Computed values

| crystal | space group | system | theory | remark | result | expt. |
|---|---|---|---|---|---|---|
| Ge2Si | Imm2 | at 8 GPa | Tersoff (force field) | - | V/N 20.0 Å3/atom | - |
| Cd2Bi2S4IBr | Cm | biaxial ε∥ = +2.4%, (001) plane | HSE06@PBE | - | theoretical E_gap 2.40 eV | - |
| Na2WSe4 | Fd-3m | - | HSE06@PBE | - | theoretical E_gap 2.11 eV | - |
| HgZnSSe | P3m1 | biaxial ε∥ = +0.8%, (0001) plane | PBEsol | - | (0001) out-of-plane strain -0.592 % | - |
| Pb2SnTiO6 | Pmm2 | biaxial ε∥ = -0.8%, (001) plane | LDA | doubtful | harmonic mean of the directional hole effective masses 0.627 m_0 | - |
| WMoO5 | Amm2 | - | PET-OMat-S (machine-learned potential) | - | lowest optical-branch frequency at the BZ center (negative for an imaginary mode) 83.24 1/cm | - |
| Ru5Rh3 | Im-3m | - | SevenNet-l3i5 (machine-learned potential) | - | formation energy from the elements 0.21 eV atom⁻¹ | - |
| PtPdTe2Se2 | P3m1 | [11-20] axis strained uniaxially by +3% | PET-MAD-S 1.6 (machine-learned potential) | - | V/N 23.5 Å3/atom | - |
| HfMoSi | Pnma | biaxial ε∥ = +3%, (001) plane | SevenNet-l3i5 (machine-learned potential) | - | V/N 17.2 Å3/atom | - |
| SnSiGe8C2 | Cm | biaxial ε∥ = -0.8%, (010) plane | GFN1-xTB (tight binding) | - | theoretical E_gap 0.00 eV | - |
| titanium orthosilicate (TiSiO4) | P-3m1 | at 6 GPa | r2SCAN | - | a-axis lattice constant 5.318 angstrom; cell length c 9.427 angstrom; density 2.013 g cm⁻³; mean NN distance 1.664 angstrom; shortest Ti–neighbor distance in the first coordination shell 1.749 angstrom; distance from titanium to the furthest atom in its first coordination sphere 1.795 angstrom | - |
| Pb3SeTe2 | C2/c | - | PBEsol | - | ΔE vs. Immm order -0.194 meV atom⁻¹ | - |
| Sn3Se2O4 | C2 | - | MACE-MPA-0 (machine-learned potential) | without LO-TO splitting | highest-frequency Γ mode without LO–TO splitting 742 1/cm | - |
| CoMg2 | P-3m1 | - | PBE | - | formation energy from the elements 0.24 eV atom⁻¹ | - |
| ferroelectric orthorhombic hafnium oxide | - | at 9 GPa | PBEsol | - | enthalpy difference with respect to the cubic fluorite structure -24.89 meV atom⁻¹ | - |
| LaCo8Si5 | I4/mcm | - | PBE | - | formation energy from the elements -0.51 eV atom⁻¹ | - |
| Mg4SnGeSi2N8 | P1 | [100] axis strained uniaxially by +0.75% | PBE | - | E_strain 0.420 meV atom⁻¹; applied uniaxial stress (σ > 0 for tension) 1.636 GPa | - |
| NaAgSe | P4/nmm | - | PBE+D3(BJ) | doubtful: the gap is so narrow that the bands may be crossed or inverted | theoretical minimum direct band gap 0.107 eV | - |
| CoPdNi | P3m1 | - | LDA | - | theoretical E_gap 0.00 eV | - |
| CuNiO4 | - | 2D sheet, biaxial strain ε∥ = +2% | PBEsol | - | electronic DOS in a window of about ±0.2 eV centered on the Fermi energy 0.533 states/eV per atom; spin polarisation near the Fermi level 50.69 %; largest single-site spin moment (m_max) 0.267 μ_B; E_strain 7.397 meV atom⁻¹; mean in-plane 2D stress (positive = tensile) 2.705 N/m | - |
| Pb3Ti2SnO9 | Pm | biaxial ε∥ = +0.75%, (001) plane | PBEsol | doubtful | electron effective mass 3.58 m_0 | - |
| TiMn3O6 | R3 | - | MACE-MPA-0 (machine-learned potential) | - | lowest optical-branch frequency at the BZ center (negative for an imaginary mode) 132.8 1/cm | - |
| cubic BaSnO3 | Pm-3m | started as Pm-3m | rigid-ion Morse (force field) | - | longitudinal sound velocity vl (polycrystalline) 6.207 km s⁻¹; S-wave velocity of the polycrystalline material 3.581 km s⁻¹; elastic Debye temperature θD 490.7 K | longitudinal speed of sound 6.373 km/s (polycrystal, 95% dense, ultrasonic pulse-echo), transverse speed of sound 3.81 km/s (at 95% of the theoretical density, at room temperature, by ultrasonic pulse-echo, on a sintered polycrystal), Debye temperature 522 K (cubic, ceramic, from elastic constants, about 95% dense, ultrasonic pulse-echo) |
| MnCoPtPd | Pmmm | - | PBE | - | magnetic moment per atom 1.39 μB per atom | - |
| SnSiGe2 | P3m1 | P3m1 chemical order, 25% hetero-pairs | GFN1-xTB (tight binding) | - | V/N 25.7 Å3/atom | - |
| SrPbZr2O6 | I-42m | +3% biaxial strain parallel to (001), zero out-of-plane strain | mBJ | - | theoretical E_gap 4.20 eV | - |
| hexagonal La2O3 | P-3m1 | - | PBEsol | without LO-TO splitting | highest-frequency Γ mode without LO–TO splitting 439 1/cm | highest zone-centre phonon 408 cm⁻¹ (single crystal, Raman spectroscopy) |
| HfTi2VO8 | Pm | [100] axis strained uniaxially by +2.4% | PBEsol | - | magnetic moment per atom 0.08 μB per atom | - |
| SrEu | Cmmm | +1.5% shear strain between [010] and [001] | PBE+D3(BJ)+U | - | theoretical E_gap 0.00 eV | - |
| ZnSiN2 | R3m | - | PET-MAD-S 1.6 (machine-learned potential) | - | single-crystal elastic constant C44 81.85 GPa | - |
| ReNi2Si | Fm-3m | on the lattice of MnNi2Si | optB86b-vdW | doubtful | largest single-site spin moment (m_max) 0.003 μ_B | - |
| La2V2O9 | C2/m | - | r2SCAN+rVV10 | - | electronic DOS in a window of about ±0.4 eV centered on the Fermi energy 0.083 states/eV per atom | - |